We ran PBE on AlScN2 (space group #166) and found that its formation energy is -1.49 eV/atom.
When ZnCdO2 (space group #115) (biaxially strained by +2.4% in the (001) plane) is calculated with PET-MAD-S 1.6 (machine-learned potential), the V/N is 13.9 Å3/atom.
We ran PBE+U on Co14GdTm3B6 (space group #191) and found that its formation energy is -0.42 eV/atom.
When HfSSe (space group P3m1) (+3% biaxial strain in the (0001) plane, other dimensions held) is calculated with PBE+D3(BJ) (remark: without LO-TO splitting), the highest phonon wavenumber at q = 0 (without LO–TO splitting) is 285 cm^-1.
We ran MACE-MPA-0 (machine-learned potential) on iron monoboride (space group #62) (under uniaxial strain of -1.2% in the [010] direction) and found that its V/N is 7.8 Å3/atom. Experiment gives unstrained FeB (Pnma) a volume of 8.23 Å³/atom (300 K, diffraction).
We ran MACE-MPA-0 (machine-learned potential) on Pd2Ni2SiGe3 (space group Pm) and found that its formation energy is -0.40 eV/atom.
When Ag4MnSeO6 (space group C2/c) is calculated with PBE+U, the largest on-site spin moment is 3.860 μ_B.
When WSbF (space group P-6m2) (at 1 GPa) is calculated with rev-vdW-DF2, the electronic DOS in a window of about ±0.2 eV centered on the Fermi energy is 1.033 states/eV per atom.